First-principles data

NaAgH2S2 in Pm | DFT (r2SCAN) | CBM effective mass 0.31 m₀
InAlTeSe2 in Cm, lattice fixed to that of InAlTeS2 | HSE12s (remark: doubtful) | CBM effective mass 0.17 m₀
AlB5N5As in P-6m2 | HLE17 | CBM effective mass 0.11 m₀
CO2 in P42/mnm, under 1.5 GPa | rVV10 | CBM effective mass 0.74 m₀
CsBiS2 in R3m, on the lattice of RbBiS2 | hybrid DFT (HSE06) | CBM effective mass 0.24 m₀
C4H8N3O4P in P1, under 4.5 GPa | LMBJ (remark: doubtful) | CBM effective mass 2.73 m₀
Ga4C3 in R-3m | SOGGA (remark: doubtful: the gap is so narrow that the bands may be inverted) | CBM effective mass 0.21 m₀
InGa3O6 in Cm | DFT (r2SCAN) | CBM effective mass 0.24 m₀
ZnBe2S3 in Cc | MS-PBEl | CBM effective mass 0.40 m₀
orthorhombic Ba2In2O5 | mTASK | CBM effective mass 0.30 m₀
Zn3STe2 in C222 | DFT (r2SCAN) | CBM effective mass 0.11 m₀
TiSeO5 in C2/c | DFT (PBEsol) | CBM effective mass 0.65 m₀
Cs2H2Te in C2/c, (010) plane strained biaxially by +1% | MS-PBEl | CBM effective mass 0.67 m₀
CS2 in Pnma | rVV10 (remark: doubtful) | CBM effective mass 1.30 m₀
SiS2 in C2221 | DFT (PBEsol) | CBM effective mass 0.87 m₀
C2H6Hg in P21/c | AM05 | CBM effective mass 0.88 m₀
BaCuSeF in P4/nmm, lattice fixed to that of SrCuSeF | DFT-LDA | CBM effective mass 0.43 m₀
C6H6IP in P21/m, under 1 GPa | r²SCAN+D3(BJ) | CBM effective mass 1.13 m₀
C2H8ClNOGe in P-1, under 1.5 GPa | rev-vdW-DF2 | CBM effective mass 1.14 m₀
Li9BiSb2 in Immm, +1.5% biaxial strain in the (001) plane | DFT (r2SCAN) (remark: doubtful) | CBM effective mass 0.35 m₀
KGaSiS4 in I-4 | hybrid DFT (HSE06) | CBM effective mass 1.64 m₀
CH6BF4N3 in R3m, under 6 GPa | r²SCAN+D3(BJ) | CBM effective mass 2.01 m₀
Mg2GeS4 in P-3m1, lattice fixed to that of Mg2SiS4 | DFT (r2SCAN) | CBM effective mass 0.30 m₀
CdBe4S3Te2 in Imm2, +1.12% shear strain between [001] and [100] | DFT (r2SCAN) | CBM effective mass 0.62 m₀
Ag2ReF6 in P-3m1 | DFT (PBEsol) | CBM effective mass 0.51 m₀
CsICl6 in R-3, (0001) plane strained biaxially by -3% | DFT (PBEsol) | CBM effective mass 1.15 m₀
InGaP2 in P3m1, (0001) plane strained biaxially by +1.5% | DFT (r2SCAN) | CBM effective mass 0.11 m₀ [measured: InGaP2 (alloy, F-43m): electron mass = 0.092 m_e (film, optically detected cyclotron resonance)]
Tl2BaCd2Se4 in C2/m | vdW-DF-cx | CBM effective mass 0.24 m₀
scheelite-type BaMoO4, -1.5% strain applied along the [100] axis | DFT (PBEsol) (remark: doubtful) | CBM effective mass 2.40 m₀
CsKTeSe in P3m1, +2.4% strain applied along the [11-20] axis | hybrid DFT (HSE06) | CBM effective mass 0.35 m₀
C7H10O5 in P21, under 6 GPa | MS-PBEl | CBM effective mass 4.46 m₀
Si8H19AlCl2N2 in P21 | rev-vdW-DF2 (remark: doubtful) | CBM effective mass 2.80 m₀